Relaxed structures from a DFT study of Ta on As's site in As2Se3 (P21/c)

They can include metastable forms and reference structures, such as a clean host or a free molecule. Learned potentials proposed many of the starting structures, and made any amorphous part.

A periodic cell (23 As, 36 Se and 1 Ta atoms), relaxed in DD-RSH-CAM with forces of up to 0.13 eV/Å left:
60
Lattice="0 9.9959 0 0.1042 0 12.0943 12.9675 0 0.0064" pbc="T T T"
As 3.795 6.768 0.159
As 8.131 6.783 0.158
As 12.487 6.82 0.167
Se 4.45 8.81 1.193
Se 8.763 8.838 1.17
Se 0.156 8.874 1.171
Se 6.236 1.994 1.502
Se 1.956 2.099 1.491
Se 10.58 1.916 1.597
Se 6.605 5.951 1.845
Se 2.255 5.992 1.861
Se 10.966 5.998 1.864
As 10.346 8.097 2.833
As 6.004 8.037 2.86
As 1.68 8.096 2.863
As 4.847 2.999 3.231
As 9.088 2.994 3.176
As 0.551 3.063 3.187
Se 8.476 0.885 4.133
Se 12.915 0.941 4.14
Se 4.26 0.912 4.259
Se 4.631 7.011 4.576
Se 9.003 7.034 4.558
Se 0.294 7.072 4.573
Se 10.623 3.728 4.874
Se 2.131 3.813 4.853
Se 6.417 3.773 4.884
As 11.244 1.616 5.765
As 7.024 1.699 5.891
As 2.679 1.774 5.907
As 1.688 8.222 6.209
As 6.019 8.182 6.197
As 10.389 8.173 6.196
Se 2.329 6.176 7.245
Se 6.702 6.157 7.249
Se 11.016 6.148 7.274
Se 12.602 2.656 7.466
Se 8.501 2.816 7.529
Se 4.073 2.938 7.52
Se 8.817 9.042 7.845
Se 0.179 9.037 7.915
Se 4.529 9.02 7.908
As 3.9 6.923 8.905
As 12.584 6.947 8.933
As 8.243 6.97 8.909
As 6.929 1.857 9.05
As 2.701 2.035 9.288
Ta 11.08 2.426 9.438
Se 6.62 3.902 10.25
Se 2.243 4.159 10.288
Se 9.185 1.151 10.423
Se 10.628 4.481 10.51
Se 2.535 7.963 10.621
Se 6.852 7.958 10.63
Se 11.226 8.017 10.636
Se 4.281 1.194 10.909
Se 12.684 1.4 10.966
As 5.026 3.213 11.932
As 9.322 2.942 12.009
As 0.727 3.33 11.981

A periodic cell (23 As, 36 Se and 1 Ta atoms, charge -1, net moment 1 μB), relaxed in DD-RSH-CAM with forces of up to 0.13 eV/Å left:
60
Lattice="0 9.9959 0 0.1042 0 12.0943 12.9675 0 0.0064" pbc="T T T"
As 3.726 6.708 0.144
As 8.147 6.745 0.137
As 12.386 6.956 0.133
Se 4.435 8.725 1.188
Se 8.644 8.818 1.19
Se 0.075 8.983 1.214
Se 6.198 1.937 1.532
Se 1.915 2.009 1.501
Se 10.676 1.992 1.548
Se 6.618 5.856 1.811
Se 2.123 5.965 1.798
Se 10.874 6.056 1.807
As 5.995 7.929 2.839
As 1.603 8.074 2.828
As 10.261 8.124 2.841
As 4.77 2.942 3.21
As 0.538 3.026 3.204
As 9.165 2.95 3.17
Se 8.594 0.811 4.114
Se 4.076 0.865 4.189
Se 12.92 0.962 4.289
Se 0.206 7.074 4.531
Se 4.621 6.9 4.553
Se 8.95 7.039 4.568
Se 2.138 3.825 4.831
Se 10.674 3.769 4.848
Se 6.38 3.571 4.91
As 6.989 1.46 5.751
As 11.292 1.743 5.93
As 2.633 1.776 5.912
As 6.007 8.085 6.164
As 1.598 8.259 6.156
As 10.326 8.271 6.167
Se 6.706 6.08 7.248
Se 2.175 6.196 7.236
Se 10.994 6.25 7.229
Se 4.145 2.839 7.515
Se 12.489 2.976 7.606
Se 0.105 9.232 7.741
Se 4.483 8.945 7.842
Se 8.74 9.039 7.839
Se 8.99 3.187 7.986
As 3.81 6.875 8.851
As 8.252 6.934 8.891
As 12.528 7.075 8.892
As 7.285 2.021 9.205
As 2.801 1.869 9.266
Ta 10.878 2.707 9.64
Se 2.234 3.942 10.293
Se 11.564 4.879 10.346
Se 6.623 3.985 10.387
Se 2.512 7.931 10.603
Se 6.824 7.879 10.606
Se 11.146 8.171 10.592
Se 8.991 1.053 10.694
Se 4.462 1.1 10.841
Se 12.615 1.298 10.859
As 9.49 3.055 11.934
As 0.609 3.197 11.949
As 4.99 3.125 11.963

A periodic cell (23 As, 36 Se and 1 Ta atoms, charge -2), relaxed in DD-RSH-CAM with forces of up to 0.13 eV/Å left:
60
Lattice="0 9.9959 0 0.1042 0 12.0943 12.9675 0 0.0064" pbc="T T T"
As 3.728 6.652 0.188
As 7.985 6.726 0.176
As 12.418 6.68 0.232
Se 1.701 1.915 1.133
Se 0.152 8.749 1.155
Se 4.347 8.719 1.215
Se 8.663 8.798 1.183
Se 6.283 2.002 1.408
Se 10.524 2.16 1.47
Se 2.183 5.826 1.823
Se 6.525 5.868 1.976
Se 10.865 6.029 1.993
As 10.32 8.218 2.838
As 1.688 8.019 2.862
As 5.917 7.987 2.889
As 0.525 2.529 3.166
As 4.919 2.92 3.21
As 9.108 3.169 3.21
Se 0.547 0.422 4.176
Se 8.639 1.03 4.231
Se 4.547 0.806 4.316
Se 0.33 6.949 4.584
Se 4.559 7.013 4.637
Se 2.189 3.566 4.656
Se 9.072 7.508 4.785
Se 6.438 3.817 4.854
Se 10.498 4.001 4.939
As 2.734 1.557 5.787
As 7.122 1.772 5.919
As 11.268 1.966 6.065
As 1.775 8.067 6.195
As 10.81 8.576 6.229
As 5.948 8.186 6.256
Se 2.435 6.014 7.212
Se 10.917 6.427 7.257
Se 6.587 6.153 7.364
Se 4.102 2.881 7.478
Se 12.7 3.049 7.566
Se 8.453 3.203 7.576
Se 0.36 8.923 7.964
Se 4.429 8.958 7.967
Se 9.765 9.733 8.166
Ta 10.701 2.072 8.699
As 3.912 6.821 8.944
As 8.129 6.894 8.967
As 12.538 6.865 8.964
As 2.766 1.842 9.18
As 6.972 2.204 9.26
Se 2.01 3.888 10.153
Se 10.639 4.18 10.189
Se 6.454 4.235 10.38
Se 12.366 1.113 10.546
Se 2.47 7.832 10.631
Se 8.802 1.368 10.677
Se 6.74 7.894 10.685
Se 11.179 7.871 10.686
Se 4.388 1.152 10.835
As 0.304 3.03 11.664
As 4.898 3.181 11.985
As 9.242 3.382 11.969

A periodic cell (23 As, 36 Se and 1 Ta atoms, charge -3, net moment 1 μB), relaxed in DD-RSH-CAM:
60
Lattice="0 9.9959 0 0.1042 0 12.0943 12.9675 0 0.0064" pbc="T T T"
As 3.727 6.651 0.179
As 7.968 6.731 0.155
As 12.412 6.703 0.202
Se 1.719 1.95 1.164
Se 4.35 8.718 1.21
Se 0.145 8.763 1.154
Se 8.647 8.808 1.161
Se 6.284 1.989 1.429
Se 10.542 2.184 1.466
Se 2.179 5.832 1.813
Se 6.529 5.87 1.972
Se 10.862 6.036 1.96
As 10.294 8.213 2.819
As 1.684 8.029 2.859
As 5.918 7.988 2.886
As 0.505 2.542 3.175
As 4.905 2.884 3.233
As 9.16 3.192 3.235
Se 0.538 0.418 4.159
Se 8.67 1.042 4.228
Se 4.495 0.774 4.314
Se 0.339 6.952 4.579
Se 4.56 7.004 4.63
Se 2.177 3.563 4.663
Se 9.042 7.488 4.75
Se 6.418 3.789 4.878
Se 10.554 4.025 4.954
As 2.679 1.55 5.798
As 7.171 1.769 5.94
As 11.296 1.986 6.132
As 1.776 8.077 6.194
As 10.747 8.595 6.205
As 5.959 8.159 6.259
Se 2.427 6.015 7.206
Se 10.913 6.432 7.234
Se 6.557 6.115 7.368
Se 4.075 2.851 7.483
Se 12.871 2.936 7.566
Se 8.473 3.165 7.603
Se 0.36 8.93 7.954
Se 4.44 8.955 7.961
Se 9.746 9.716 8.131
Ta 10.729 2.04 8.733
As 3.906 6.819 8.936
As 8.101 6.894 8.949
As 12.526 6.87 8.94
As 2.711 1.857 9.191
As 6.966 2.177 9.269
Se 10.632 4.211 10.132
Se 2.045 3.922 10.179
Se 6.429 4.201 10.391
Se 12.415 1.156 10.616
Se 2.469 7.836 10.626
Se 8.816 1.385 10.678
Se 6.722 7.904 10.668
Se 11.18 7.909 10.66
Se 4.348 1.146 10.852
As 0.324 3.084 11.697
As 9.275 3.408 11.943
As 4.879 3.158 12.005

A periodic cell (23 As, 36 Se and 1 Ta atoms, net moment 2 μB), relaxed in DD-RSH-CAM with forces of up to 0.16 eV/Å left:
60
Lattice="0 9.9959 0 0.1042 0 12.0943 12.9675 0 0.0064" pbc="T T T"
As 8.15 6.787 0.131
As 12.44 6.816 0.138
As 3.777 6.766 0.151
Se 4.443 8.795 1.198
Se 8.756 8.836 1.171
Se 0.128 8.854 1.171
Se 6.245 2.011 1.514
Se 1.91 2.091 1.502
Se 10.664 1.908 1.592
Se 6.617 5.941 1.816
Se 2.236 5.961 1.839
Se 10.92 5.989 1.836
As 6.012 8.015 2.847
As 1.656 8.058 2.848
As 10.334 8.082 2.831
As 9.158 2.989 3.143
As 0.548 3.05 3.247
As 4.859 3.015 3.237
Se 8.505 0.895 4.145
Se 12.936 0.93 4.217
Se 4.286 0.928 4.273
Se 8.973 7.026 4.54
Se 0.279 7.033 4.561
Se 4.643 6.995 4.571
Se 10.639 3.726 4.889
Se 2.162 3.803 4.874
Se 6.439 3.789 4.88
As 11.251 1.624 5.821
As 7.07 1.721 5.876
As 2.726 1.765 5.943
As 10.377 8.201 6.143
As 1.652 8.207 6.199
As 6.024 8.187 6.182
Se 2.312 6.171 7.248
Se 6.726 6.179 7.246
Se 10.934 6.171 7.263
Se 8.493 2.939 7.529
Se 12.552 2.669 7.55
Se 4.127 2.923 7.574
Se 8.831 9.083 7.805
Se 0.134 9.034 7.877
Se 4.51 9.021 7.879
As 3.886 6.936 8.891
As 12.502 6.932 8.919
As 8.281 7.006 8.892
As 7.041 1.937 9.165
As 2.735 1.966 9.309
Ta 10.984 2.328 9.502
Se 6.615 3.978 10.301
Se 2.182 4.074 10.298
Se 10.773 4.616 10.256
Se 8.989 1.071 10.528
Se 2.523 7.96 10.613
Se 6.853 7.958 10.61
Se 11.189 8.056 10.627
Se 4.335 1.179 10.929
Se 12.705 1.329 10.949
As 9.521 3.002 11.925
As 5.015 3.209 11.966
As 0.643 3.295 11.992

A periodic cell (23 As, 36 Se and 1 Ta atoms), relaxed in DD-RSH-CAM with forces of up to 0.11 eV/Å left:
60
Lattice="0 9.9959 0 0.1042 0 12.0943 12.9675 0 0.0064" pbc="T T T"
As 3.788 6.773 0.117
As 8.146 6.776 0.102
As 12.432 6.851 0.07
Se 8.739 8.835 1.134
Se 0.125 8.868 1.139
Se 4.455 8.796 1.178
Se 1.895 2.081 1.533
Se 6.227 2.013 1.556
Se 10.669 1.662 1.721
Se 10.915 5.975 1.749
Se 6.62 5.921 1.79
Se 2.229 5.967 1.79
As 6.023 8.001 2.82
As 1.658 8.057 2.81
As 10.322 8.059 2.776
As 9.178 2.863 3.187
As 0.505 3.003 3.29
As 4.867 3.023 3.287
Se 8.45 0.807 4.229
Se 4.283 0.933 4.31
Se 12.966 0.879 4.281
Se 0.287 7.024 4.522
Se 4.648 6.981 4.542
Se 8.974 7.003 4.493
Se 10.635 3.675 4.924
Se 2.097 3.806 4.909
Se 6.486 3.782 4.908
As 11.246 1.571 5.86
As 7.068 1.713 5.944
As 2.728 1.785 5.979
As 1.69 8.19 6.146
As 6.017 8.19 6.149
As 10.356 8.246 6.065
Se 2.325 6.161 7.231
Se 6.727 6.193 7.225
Se 10.952 6.236 7.184
Se 8.535 2.944 7.61
Se 4.112 2.986 7.598
Se 12.518 2.495 7.652
Se 4.506 9.028 7.848
Se 0.17 9.068 7.794
Se 8.832 9.106 7.769
As 12.528 6.985 8.845
As 3.898 6.943 8.867
As 8.28 7.033 8.861
As 6.998 1.976 9.223
As 2.722 2.007 9.333
Ta 10.882 2.469 9.618
Se 10.78 4.746 9.992
Se 6.595 4.006 10.368
Se 2.187 4.099 10.368
Se 8.906 1.133 10.594
Se 2.536 7.979 10.584
Se 6.851 7.97 10.583
Se 11.209 8.112 10.558
Se 12.814 1.414 10.859
Se 4.319 1.203 10.957
As 4.988 3.222 12.02
As 9.69 2.881 12.056
As 0.618 3.315 12.057

A periodic cell (23 As, 36 Se and 1 Ta atoms, charge +2), relaxed in DD-RSH-CAM:
60
Lattice="0 9.9959 0 0.1042 0 12.0943 12.9675 0 0.0064" pbc="T T T"
As 4.116 6.775 0.298
As 8.46 6.79 0.322
As 12.851 6.602 0.364
Se 0.485 8.773 1.146
Se 4.749 8.886 1.21
Se 9.167 8.877 1.215
Se 1.508 2.341 1.302
Se 5.947 2.325 1.421
Se 10.203 2.276 1.412
Se 6.917 6.079 2.022
Se 11.251 6.007 2.071
Se 2.646 6.061 2.072
As 1.991 8.194 2.934
As 6.318 8.213 2.913
As 10.767 8.195 2.892
As 0.151 3.188 3.146
As 8.781 3.281 3.139
As 4.582 3.267 3.229
Se 12.581 0.973 3.874
Se 8.096 1.093 3.871
Se 4.049 1.079 4.049
Se 0.601 7.151 4.654
Se 4.963 7.213 4.671
Se 9.396 7.316 4.705
Se 1.765 3.819 4.832
Se 10.361 3.722 4.901
Se 6.162 3.924 4.943
As 10.799 1.438 5.41
As 2.438 1.713 5.731
As 6.75 1.748 5.743
As 2.041 8.181 6.343
As 10.957 8.258 6.311
As 6.306 8.377 6.325
Se 2.758 6.087 7.237
Se 11.294 6.127 7.294
Se 7.256 6.402 7.281
Se 12.015 1.95 7.45
Se 3.803 2.748 7.478
Se 8.246 2.796 7.509
Se 9.369 9.308 7.999
Se 0.554 8.813 8.128
Se 4.771 9.006 8.069
As 12.942 6.661 8.985
As 4.247 6.85 8.974
As 8.701 7.163 9.049
As 6.646 1.915 9.139
As 2.497 1.671 9.202
Ta 10.422 1.611 9.289
Se 1.604 3.765 9.961
Se 10.331 3.96 10.008
Se 6.214 4.045 10.081
Se 11.558 7.59 10.738
Se 2.795 7.788 10.684
Se 7.168 7.919 10.737
Se 12.173 0.99 10.849
Se 8.314 1.122 10.84
Se 4.112 1.188 10.922
As 13.06 3.144 11.716
As 4.639 3.345 11.807
As 8.875 3.27 11.842

A periodic cell (23 As, 36 Se and 1 Ta atoms), relaxed in DD-RSH-CAM:
60
Lattice="0 9.9959 0 0.1042 0 12.0943 12.9675 0 0.0064" pbc="T T T"
As 12.816 6.592 0.322
As 4.158 6.768 0.261
As 8.426 6.803 0.261
Se 0.487 8.751 1.131
Se 4.758 8.88 1.193
Se 9.135 8.888 1.191
Se 1.513 2.203 1.261
Se 5.946 2.265 1.432
Se 10.229 2.263 1.436
Se 2.682 6.02 2.015
Se 11.219 6 2.034
Se 6.914 6.071 2.004
As 2.016 8.151 2.889
As 6.346 8.211 2.889
As 10.726 8.194 2.864
As 0.198 3.107 3.092
As 4.588 3.2 3.242
As 8.839 3.235 3.165
Se 12.672 0.946 3.943
Se 8.171 1.065 3.977
Se 4.061 1.031 4.107
Se 0.641 7.119 4.612
Se 4.995 7.246 4.668
Se 9.353 7.349 4.679
Se 1.802 3.803 4.787
Se 10.405 3.739 4.899
Se 6.155 3.904 4.956
As 10.995 1.529 5.627
As 2.426 1.719 5.753
As 6.813 1.762 5.814
As 2.044 8.173 6.306
As 10.957 8.289 6.261
As 6.363 8.359 6.333
Se 2.785 6.089 7.213
Se 11.225 6.145 7.261
Se 7.201 6.335 7.315
Se 12.097 2.448 7.52
Se 3.794 2.759 7.49
Se 8.294 2.852 7.57
Se 4.796 9.014 8.04
Se 9.604 9.387 8.042
Se 0.532 8.819 8.066
As 12.887 6.661 8.934
As 4.279 6.859 8.946
Ta 10.406 1.485 9.143
As 8.668 6.993 9.07
As 2.452 1.693 9.191
As 6.74 1.941 9.221
Se 1.577 3.757 10.005
Se 10.407 3.896 10.035
Se 6.191 4.057 10.159
Se 11.526 7.586 10.703
Se 2.817 7.774 10.659
Se 7.168 7.947 10.695
Se 12.181 0.868 10.812
Se 4.065 1.171 10.91
Se 8.408 1.279 10.9
As 12.983 3.007 11.679
As 4.615 3.299 11.849
As 8.966 3.451 11.908

A periodic cell (23 As, 36 Se and 1 Ta atoms), relaxed in DD-RSH-CAM with forces of up to 0.14 eV/Å left:
60
Lattice="0 9.9959 0 0.1042 0 12.0943 12.9675 0 0.0064" pbc="T T T"
As 12.815 6.586 0.318
As 4.155 6.769 0.261
As 8.425 6.804 0.271
Se 0.489 8.741 1.133
Se 4.757 8.882 1.194
Se 9.138 8.888 1.197
Se 1.515 2.195 1.266
Se 5.947 2.266 1.433
Se 10.227 2.265 1.436
Se 2.681 6.014 2.014
Se 11.217 6.004 2.034
Se 6.911 6.066 2.008
As 2.02 8.147 2.891
As 6.344 8.208 2.889
As 10.726 8.194 2.874
As 0.202 3.106 3.093
As 4.587 3.197 3.243
As 8.836 3.234 3.165
Se 12.675 0.943 3.941
Se 8.168 1.065 3.978
Se 4.064 1.027 4.107
Se 0.641 7.114 4.609
Se 4.998 7.241 4.67
Se 9.352 7.351 4.689
Se 1.805 3.804 4.788
Se 10.405 3.741 4.894
Se 6.154 3.901 4.955
As 10.995 1.532 5.613
As 2.427 1.717 5.75
As 6.817 1.763 5.818
As 2.04 8.166 6.308
As 10.951 8.3 6.276
As 6.367 8.364 6.33
Se 2.784 6.082 7.211
Se 11.231 6.142 7.254
Se 7.194 6.327 7.303
Se 12.115 2.452 7.498
Se 3.794 2.755 7.489
Se 8.299 2.854 7.576
Se 4.793 9.011 8.034
Se 9.539 9.415 8.015
Se 0.535 8.822 8.068
As 12.887 6.662 8.931
As 4.274 6.857 8.944
As 8.654 6.972 9.068
Ta 10.437 1.497 9.152
As 2.45 1.694 9.192
As 6.738 1.948 9.224
Se 1.589 3.764 10.006
Se 10.421 3.92 10.043
Se 6.186 4.065 10.156
Se 11.525 7.584 10.7
Se 2.815 7.775 10.658
Se 7.164 7.932 10.698
Se 12.195 0.874 10.844
Se 4.063 1.168 10.911
Se 8.404 1.271 10.896
As 12.993 3.024 11.684
As 4.616 3.296 11.848
As 8.968 3.444 11.894

A periodic cell (23 As, 36 Se and 1 Ta atoms, charge -4), relaxed in DD-RSH-CAM:
60
Lattice="0 9.9959 0 0.1042 0 12.0943 12.9675 0 0.0064" pbc="T T T"
As 3.673 6.663 0.137
As 7.962 6.756 0.145
As 12.393 6.731 0.236
Se 1.613 1.905 1.229
Se 4.304 8.7 1.232
Se 0.181 8.764 1.207
Se 8.595 8.817 1.203
Se 6.315 1.936 1.44
Se 10.624 2.145 1.518
Se 2.137 5.73 1.756
Se 6.508 5.835 1.93
Se 10.811 6.065 1.968
As 10.263 8.235 2.846
As 1.677 7.861 2.886
As 5.868 7.928 2.887
As 0.467 2.965 3.068
As 4.878 2.854 3.199
As 9.144 3.132 3.199
Se 4.522 0.726 4.28
Se 8.694 1.013 4.256
Se 2.181 3.557 4.546
Se 0.804 0.276 4.557
Se 0.287 6.828 4.581
Se 4.515 6.925 4.617
Se 6.435 3.768 4.804
Se 9.067 7.516 4.81
Se 10.459 4.033 4.953
As 2.55 1.348 5.645
As 7.077 1.735 5.891
As 11.3 2.039 6.096
As 1.772 8.051 6.1
As 5.857 8.152 6.245
As 10.873 8.594 6.229
Se 2.279 5.866 7.315
Se 10.948 6.449 7.273
Se 6.506 6.137 7.37
Se 8.354 3.173 7.566
Se 12.672 3.165 7.605
Se 4.658 3.011 7.692
Se 4.248 8.924 7.846
Se 0.364 8.943 7.862
Se 9.827 9.76 8.156
Ta 10.677 2.119 8.74
As 3.776 6.742 8.906
As 8.057 6.97 8.918
As 12.606 6.898 8.956
As 3.03 1.973 9.099
As 6.703 2.29 9.161
Se 2.191 3.959 10.167
Se 10.628 4.221 10.225
Se 12.466 1.181 10.505
Se 6.502 4.262 10.497
Se 8.863 1.366 10.633
Se 2.405 7.847 10.616
Se 6.702 7.932 10.675
Se 11.217 7.94 10.665
Se 4.433 1.143 10.887
As 0.437 3.064 11.651
As 9.28 3.289 11.983
As 4.948 3.163 12.054

A periodic cell (24 As and 36 Se atoms), relaxed in HSE06 with forces of up to 0.11 eV/Å left:
60
Lattice="0 9.9959 0 0.1042 0 12.0943 12.9675 0 0.0064" pbc="T T T"
As 3.802 6.757 0.138
As 8.127 6.753 0.143
As 12.449 6.765 0.139
Se 0.129 8.799 1.186
Se 4.459 8.789 1.188
Se 8.774 8.789 1.191
Se 1.903 2.046 1.528
Se 6.223 2.02 1.534
Se 10.545 2.009 1.524
Se 2.272 5.938 1.835
Se 6.603 5.921 1.838
Se 10.93 5.933 1.837
As 1.696 8.033 2.845
As 6.021 8.016 2.849
As 10.339 8.022 2.851
As 0.51 3.033 3.253
As 4.84 3.025 3.257
As 9.16 3.003 3.255
Se 4.245 0.932 4.266
Se 8.565 0.911 4.262
Se 12.902 0.938 4.269
Se 0.317 7.03 4.57
Se 4.639 7.012 4.572
Se 8.967 7.013 4.577
Se 2.072 3.807 4.913
Se 6.412 3.783 4.914
Se 10.706 3.783 4.921
As 7.06 1.748 5.969
As 2.735 1.777 5.967
As 11.38 1.751 5.97
As 1.701 8.225 6.184
As 6.026 8.205 6.185
As 10.345 8.214 6.19
Se 2.353 6.193 7.238
Se 6.685 6.175 7.24
Se 11.009 6.182 7.239
Se 8.447 2.943 7.579
Se 4.124 2.971 7.579
Se 12.756 2.959 7.577
Se 4.513 9.047 7.882
Se 0.184 9.062 7.881
Se 8.825 9.053 7.884
As 3.921 6.957 8.896
As 8.248 6.955 8.895
As 12.564 6.968 8.898
As 7.07 1.947 9.31
As 11.384 1.949 9.304
As 2.739 1.971 9.303
Se 6.502 4.048 10.316
Se 10.792 4.035 10.316
Se 2.163 4.069 10.309
Se 2.539 7.965 10.615
Se 6.857 7.95 10.616
Se 11.176 7.968 10.618
Se 4.301 1.2 10.963
Se 8.633 1.174 10.972
Se 12.951 1.2 10.97
As 0.634 3.243 12.001
As 4.969 3.232 12.006
As 9.274 3.212 12.019

A periodic cell (24 As and 36 Se atoms), relaxed in DD-RSH-CAM with forces of up to 0.11 eV/Å left:
60
Lattice="0 9.9959 0 0.1042 0 12.0943 12.9675 0 0.0064" pbc="T T T"
As 3.798 6.758 0.141
As 8.124 6.754 0.144
As 12.446 6.768 0.141
Se 0.124 8.801 1.186
Se 4.454 8.79 1.188
Se 8.77 8.789 1.192
Se 1.902 2.046 1.52
Se 6.222 2.018 1.526
Se 10.544 2.009 1.515
Se 2.269 5.94 1.836
Se 6.6 5.924 1.84
Se 10.927 5.937 1.839
As 1.691 8.035 2.845
As 6.015 8.018 2.85
As 10.335 8.024 2.852
As 0.514 3.036 3.246
As 4.842 3.026 3.249
As 9.16 3.006 3.244
Se 4.243 0.935 4.259
Se 8.566 0.915 4.253
Se 12.903 0.942 4.261
Se 0.314 7.03 4.571
Se 4.637 7.012 4.573
Se 8.965 7.013 4.578
Se 2.076 3.809 4.906
Se 6.412 3.784 4.907
Se 10.706 3.782 4.912
As 7.06 1.749 5.959
As 2.734 1.778 5.959
As 11.381 1.754 5.961
As 1.698 8.223 6.185
As 6.024 8.202 6.186
As 10.341 8.212 6.192
Se 2.348 6.192 7.239
Se 6.68 6.171 7.24
Se 11.005 6.18 7.239
Se 8.446 2.941 7.57
Se 4.124 2.97 7.571
Se 12.756 2.96 7.57
Se 4.511 9.044 7.883
Se 8.821 9.05 7.885
Se 0.182 9.059 7.882
As 3.916 6.954 8.896
As 8.242 6.952 8.895
As 12.558 6.966 8.899
As 7.073 1.943 9.304
As 11.386 1.947 9.296
As 2.742 1.969 9.295
Se 6.503 4.045 10.306
Se 10.792 4.034 10.307
Se 2.163 4.066 10.3
Se 6.855 7.949 10.617
Se 2.537 7.965 10.615
Se 11.173 7.968 10.619
Se 4.302 1.196 10.955
Se 8.636 1.168 10.965
Se 12.953 1.198 10.963
As 0.635 3.241 11.992
As 4.971 3.228 11.996
As 9.273 3.21 12.009
